DFT results

formula	symmetry	functional	computed lowest direct band-gap energy E_dir [eV]	experiment
tetragonal strontium titanium trioxide (SrTiO3)	P4mm, #99	GW (G0W0 from PBEsol)	3.854	SrTiO3 (perovskite, Pm-3m): smallest direct gap = 3.75 eV (ellipsometry)
cubic perovskite potassium metaniobate	-	AM05	1.971	-